First-principles data

BaCu2O2 (space group C222), temperature: 300
functional: PET-MAD, anharmonic (SCPH), at 300 K (on a structure that the potential relaxed and DFT didn't)
V(300 K) from SCPH with an ML potential: 19.53 A^3/atom
measured: BaCu2O2 (I41/amd): volume 16.48 Å³/atom (diffraction)